Calculated properties

| Compound | Symmetry | Case | lab value | Theory | Remark | Result |
|---|---|---|---|---|---|---|
| NiZn7 | Fm-3m, no. 225 | (111)-plane biaxial strain: -3.6% | - | r2SCAN-L | - | density of states within about 0.2 eV of the Fermi level 0.290 states/eV per atom |
| LaAsO4 | I4_1/amd, no. 141 | (001)-plane biaxial strain: -2% | - | HSEsol | - | calculated band gap 5.98 eV |
| YbSbO4 | I4_1/amd, no. 141 | - | YbSbO4 (monoclinic, alpha-PrSbO4 type, P21/c): highest zone-centre phonon 746 cm⁻¹ (powder, Raman spectroscopy) | DFT-PBEsol | without LO-TO splitting | highest zone-center phonon 818 cm⁻¹ |
| Cu2ZnSiS2Te2 | C2, no. 5 | - | - | PBEsol+D3(BJ) | - | calculated smallest direct gap 0.891 eV |